First-principles data

Q: What does MACE-MPA-0 (machine-learned potential) give for orthorhombic Cu3Ag3Sn2 [Pmm2, No. 25]?
A: The bulk modulus B_0 is 79 GPa.

Q: What does TPSS give for monoclinic WMoP3Bi [Cm, No. 8] (remark: doubtful: it includes the strain energy of another functional's geometry)?
A: The E_form is -0.09 eV atom⁻¹.

Task: estimate the revPBE result for hexagonal CrWN2 [P-6m2, No. 187] ((0001) plane strained biaxially by -0.5%).
Answer: D(E) averaged from about 0.2 eV below to about 0.2 eV above E_F 0.754 states/eV per atom, average electron speed at the Fermi level 2.895 10⁵ m/s, near-E_F spin polarization 38.27 % and largest on-site spin moment 0.990 Bohr magnetons

Task: estimate the PBEsol result for orthorhombic Pb2ZrTiO6 [Pmm2, No. 25] ((001) plane strained biaxially by +0.8%) (remark: doubtful).
Answer: directionally averaged hole effective mass (harmonic mean) 0.530 mₑ

Task: estimate the r2SCAN result for orthorhombic BaSrSn2Se6 [Imm2, No. 44].
Answer: ρ_calc 5.348 g cm⁻³, avg. NN distance r_NN 2.799 Å, lattice constant a 7.358 Å, unit-cell parameter b 10.49 Å, cell length c 7.530 Å and average Se-site bond length (2 nearest neighbors) 2.712 Å

Task: estimate the LDA result for rock-salt TiN ((110) biaxial strain, ε_∥ = +2%, ε_⊥ = 0).
Answer: D(E) averaged from about 0.2 eV below to about 0.2 eV above E_F 0.430 states/eV per atom and average electron speed at the Fermi level 6.908 10⁵ m/s

Q: What does PBEsol give for MgSiO3 [R3c]?
A: The E_form is -2.70 eV atom⁻¹.
In experiments on MgSiO3 (enstatite, Pbca), the formation enthalpy is -3.2084 eV/atom (298 K).

Q: What does r²SCAN+D4 give for rhombohedral Zn2PBr [R3m, No. 160]?
A: The theoretical band-gap energy is 0.30 eV.

Q: What does PBE give for tetragonal Pb3Sn2Se2Te3 [I4mm, No. 107]?
A: The E_form is -0.40 eV atom⁻¹.

Q: What does PET-OMat-S (machine-learned potential) give for monoclinic In4Al2P3Sb3 [Cm, No. 8] (uniaxial [100] strain of +3.6%, laterally clamped)?
A: The strain energy E_s is 9.212 meV per atom and the uniaxial normal stress (compression negative) is 2.770 GPa.

Q: What does LDA give for tetragonal InBN2 [P-4m2, No. 115] (+0.5% [110] uniaxial strain)?
A: The strain energy E_s is 0.170 meV per atom and the uniaxial normal stress (compression negative) is 1.111 GPa.

Q: What does PET-OMat-S (machine-learned potential) give for orthorhombic Mo3B [Cmcm, No. 63]?
A: The lowest q = 0 optical phonon frequency ν_opt (minus sign if imaginary) is 136.7 cm⁻¹.

Task: estimate the revPBE+D3(BJ) result for tetragonal AlInSb2 [P-4m2, No. 115].
Answer: theoretical band-gap energy 0.77 eV

Task: estimate the PBE result for tetragonal AlGe2TaO6 [P4/mmm, No. 123].
Answer: theoretical lowest direct bandgap 1.267 eV

Q: What does PBE give for tetragonal Pb2NbTiO6 [P4/mmm, No. 123] (remark: doubtful: the k-mesh, or the interpolation on it, may be too coarse)?
A: The D(E) averaged from about 0.2 eV below to about 0.2 eV above E_F is 0.230 states/eV per atom.

Q: What does PBE give for tetragonal Sn3Al [P4/mmm, No. 123] (remark: doubtful)?
A: The average electron speed at the Fermi level is 10.57 10⁵ m/s.

Task: estimate the r²SCAN+D3(BJ) result for rhombohedral AuAl [R-3m, No. 166].
Answer: E_form -0.28 eV atom⁻¹
Experimentally, AuAl (phase not stated) has a formation enthalpy of -77.4 kJ/mol (assumed ordered).

Q: What does PBE give for MnFeNi [I4mm] (+0.75% uniaxial strain along [001]) (remark: not the ground state)?
A: The lattice constant a is 2.439 Å, the cell length c is 11.22 Å, the ρ_calc is 8.434 g cm⁻³, the avg. NN distance r_NN is 2.439 Å, the smallest first-neighbour distance of nickel is 2.439 Å and the longest center-to-vertex distance in the Ni coordination polyhedron is 2.543 Å.

Task: estimate the PET-OMat-S (machine-learned potential) result for tetragonal RuCo4Si10 [I4/mmm, No. 139] ((001) plane strained biaxially by -2%).
Answer: V/N 13.2 A^3/atom

Q: What does PBE give for orthorhombic NbAg [Pmma, No. 51]?
A: The E_form is 0.26 eV atom⁻¹.

Task: estimate the AM05 result for monoclinic HfIr2TiO8 [Pm, No. 6] (under an applied pressure of 8 GPa).
Answer: D(E) averaged from about 0.4 eV below to about 0.4 eV above E_F 0.309 states/eV per atom

Q: What does vdW-DF-cx give for rhombohedral Ca2N [R-3m, No. 166]?
A: The V/N is 23.0 A^3/atom.
When Ca2N (R-3m) is measured, the volume is 24.02 Å³/atom (298 K, diffraction).

Task: estimate the PBE+D3(BJ) result for hexagonal NbMoS4 [P-6m2, No. 187] ((0001) plane strained biaxially by +3%).
Answer: V/N 18.9 A^3/atom

Q: What does PBEsol give for orthorhombic Ta2GeTe [Imm2, No. 44] ((010) plane strained biaxially by +1.5%)?
A: The D(E) averaged from about 0.2 eV below to about 0.2 eV above E_F is 0.248 states/eV per atom, the average electron speed at the Fermi level is 3.851 10⁵ m/s, the strain energy E_s is 5.866 meV per atom and the ⟨σ_∥⟩ (tension positive) is 3.282 GPa.

Q: What does PBE give for monoclinic HfIr2NiSi4 [Pm, No. 6] ((010) plane strained biaxially by -0.8%)?
A: The D(E) averaged from about 0.2 eV below to about 0.2 eV above E_F is 0.506 states/eV per atom, the strain energy E_s is 1.240 meV per atom and the ⟨σ_∥⟩ (tension positive) is -1.661 GPa.

Task: estimate the vdW-DF result for triclinic NaMnO2 [P-1, No. 2] (+1% [001] uniaxial strain).
Answer: net magnetic moment μ 0.00 μ_B/atom

Q: What does PBEsol give for monoclinic NaFeSn2O6 [C2/c, No. 15] ((001) plane strained biaxially by -1.6%) (remark: not the ground state)?
A: The conduction-band effective mass is 2.01 mₑ.

Q: What does MACE-MPA-0 (machine-learned potential) give for B2 RhMn?
A: The bulk modulus B_0 is 192 GPa.

Task: estimate the PBE+rVV10L result for monoclinic VHfSi2 [P21/m, No. 11].
Answer: theoretical band-gap energy 0.00 eV

Q: What does LAK give for rhombohedral MoMn [R-3m, No. 166] (remark: not the ground state; doubtful: it includes the strain energy of another functional's geometry)?
A: The energy difference ΔE with respect to the Cmmm phase is 269.4 meV per atom.

Q: What does HSE06 give for orthorhombic AgCuO [Cmme, No. 67] (uniaxial [001] strain of +2%, laterally clamped) (remark: doubtful: the step to a band edge, which was taken from another method's bands, may not hold here)?
A: The theoretical lowest direct bandgap is 1.572 eV.

Q: What does r2SCAN give for rhombohedral Cd2Zn3S3Se2 [R3m, No. 160]?
A: The conduction-band effective mass is 0.15 mₑ.